According to HSE06, Hg2GeTe4 (space group I-4) has a theoretical VBM–CBM gap of 0.80 eV. In experiments on Hg2GeTe4 (I-4), the band gap is 0.4 eV (polycrystal, Goldsmid-Sharp estimate from the measured Seebeck maximum). According to HSE06, huntite-type erbium aluminum borate (remark: 4f levels left out) has a theoretical VBM–CBM gap of 7.58 eV. According to DD-r2SCANH with spin-orbit coupling, AgKO (space group I4/mmm) has a theoretical VBM–CBM gap of 3.89 eV. According to HSE06, kesterite CZGS (space group I-4) has a theoretical VBM–CBM gap of 1.95 eV. In experiments on Cu2ZnGeS4 (I-4), the band gap is 2.07 eV (300 K, optical transmission).